{"compound": "ZrRuCu", "space_group": "Cmcm", "method": "anisotropic Eliashberg theory in r2SCAN", "anisotropic Eliashberg Tc (r2SCAN) [K]": 1.5}
{"compound": "KAg3Al2", "space_group": "Cmcm", "method": "anisotropic Eliashberg theory in r2SCAN", "anisotropic Eliashberg Tc (r2SCAN) [K]": 0.0}
{"compound": "AuCu3-type YIn3", "expt.": "superconducting temperature = 0.825 K (by heat capacity, on a single crystal)", "method": "anisotropic Eliashberg theory in r2SCAN", "anisotropic Eliashberg Tc (r2SCAN) [K]": 1.0}
{"compound": "LiPd3In4", "space_group": "Im-3m", "method": "anisotropic Eliashberg theory in r2SCAN", "anisotropic Eliashberg Tc (r2SCAN) [K]": 0.8}